Computed values

compound & symmetry & case & method & remark & result & lab value \\
\hline
Si2CGe & P-4m2 & (100) surface, 8.7 Å film & optB88-vdW & doubtful: it includes the strain energy of another functional's geometry & surface energy σ 1.02 J/m^2 & - \\
YSc$_2$Al$_3$N$_6$ & Cm, monoclinic & $\mathrm{Va_{Al}}^{×}$ center (6-fold site), 24-atom cell & HSE06 hybrid DFT & - & calculated E$_{gap}$ (HOMO-LUMO) 1.410 eV; net spin magnetisation per cell 1 Bohr magnetons; maximum local spin moment 0.261 Bohr magnetons & - \\
InBP$_2$ & P$\bar{4}$m2, tetragonal & $\mathrm{Al_{B}}$ center, 1 in 8 & GGA-PBE & - & ΔE$_{sub}$ -1.98 eV & - \\
fcc tin (111) & - & 13.7 Å film & DFT-LDA & - & work function 3.99 eV & Sn (β (white), I41/amd): work function 4.42 eV (photoelectric) \\
AlIn$_5$TeSe$_3$S$_2$ & - & 2D slab & DFT-LDA & doubtful & IP 5.94 eV & - \\
Cu2Sb-type manganese aluminum germanide & - & - & GGA-PBEsol & - & D(E) averaged from about 0.4 eV below to about 0.4 eV above E$_F$ 0.564 states/eV per atom; spin polarisation of the electronic states near the Fermi level -38.67 %; maximum local spin moment 1.809 Bohr magnetons & ordered moment 1.4 μB (powder, for Mn, neutron diffraction) \\
Li$_2$Pt$_3$SN$_8$ & R$\bar{3}$m, rhombohedral & - & r2SCAN meta-GGA & - & D(E) averaged from about 0.4 eV below to about 0.4 eV above E$_F$ 0.544 states/eV per atom & - \\
6R-tantalum(IV) sulfide & - & $\mathrm{H_{i}}^{×}$ center, 24-atom cell & vdW-DF & - & D(E) averaged from about 0.4 eV below to about 0.4 eV above E$_F$ 0.433 states/eV per atom & - \\
Ti$_2$CO & R$\bar{3}$m, rhombohedral & $\mathrm{C_{i}}^{×}$ center, 28-atom cell, from the pure elements & PET-OMat-S (machine-learned potential) & - & defect formation enthalpy ΔH$_f$ 4.43 eV & - \\
silicon dioxide & P1, triclinic & $\mathrm{Va_{Si}}^{×}$ center (site 3 of 4), 24-atom cell & DFT-LDA & - & net spin magnetisation per cell 2 Bohr magnetons; maximum local spin moment 0.679 Bohr magnetons & - \\
aluminum monoselenide & C2/m, monoclinic & $\mathrm{Va_{Al}}^{×}$ center, 36-atom cell, Se-rich & vdW-DF-C09 & doubtful: it includes the strain energy of another functional's geometry & defect formation enthalpy ΔH$_f$ 0.77 eV & - \\
NaBiO$_2$ (001) & C2/c, monoclinic & 9.6 Å film & revPBE & - & IP 4.23 eV & - \\
C40 molybdenum disilicide & - & $\mathrm{W_{Mo}}$ center, 1 in 9 & B3LYP & - & calculated width of the largest electronic gap close to E$_F$ 0.985 eV; calculated E$_{gap}$ (HOMO-LUMO) 0.985 eV & - \\
zinc-blende gallium(III) arsenide (110) & - & 4.1 Å film & r2SCAN meta-GGA & - & CBM depth below vacuum 3.68 eV & electron affinity 4 eV ((110) face, disordered oxygen-covered surface, in UHV) \\
rock-salt titanium mononitride (001) & - & 6.3 Å film & LDA (VWN) & doubtful: it includes the strain energy of another functional's geometry & surface energy σ 1.70 J/m^2 & - \\
RuCoNiAl & F$\bar{4}$3m, cubic & $\mathrm{Va_{Al}}^{×}$ center, 32-atom cell, from the pure elements & MACE-MPA-0 (machine-learned potential) & - & defect formation enthalpy ΔH$_f$ 3.08 eV & - \\
ordered Ga$_{0.5}$In$_{0.5}$Sb (11$\bar{2}$0) & P3m1, trigonal & 8.8 Å film & AM05 & doubtful & D(E) averaged from about 0.2 eV below to about 0.2 eV above E$_F$ 0.507 states/eV per atom & - \\
AuAsP$_2$Se$_7$ & C2, monoclinic & - & HSE06 hybrid DFT & - & calculated bandgap 1.10 eV & - \\
Cu3N & Pm-3m & As substituting for N, 1 in 8 & PET-OMAD-S (machine-learned potential) & - & ΔE$_{sub}$ 0.86 eV & - \\
c-silicon (001) & - & 16.3 Å film, hydrogen-capped & GGA-PBEsol & - & IP 4.84 eV & - \\
Ti$_2$PtNiGe$_2$ & R3m, rhombohedral & - & GGA-PBEsol & - & lowest Γ-point phonon frequency excluding acoustic modes (imaginary reported as negative) 109.3 1/cm & - \\
TiNb$_2$Al$_9$ (100) & C2/m, monoclinic & 6.8 Å film & DFT-LDA & - & average nearest-neighbor distance ⟨d$_{NN}$⟩ 2.636 Å; distance between the top and bottom atomic planes of the slab 4.887 Å; shortest interatomic contact 2.604 Å & - \\
TaPbSe$_2$ & P$\bar{6}$m2, hexagonal & - & r2SCAN+rVV10 & doubtful: it includes the strain energy of another functional's geometry & E$_f$ -0.77 eV atom⁻¹ & - \\
AlCu & R$\bar{3}$m, rhombohedral & - & r2SCAN meta-GGA & doubtful & average v$_F$ 7.987 10⁵ m/s & - \\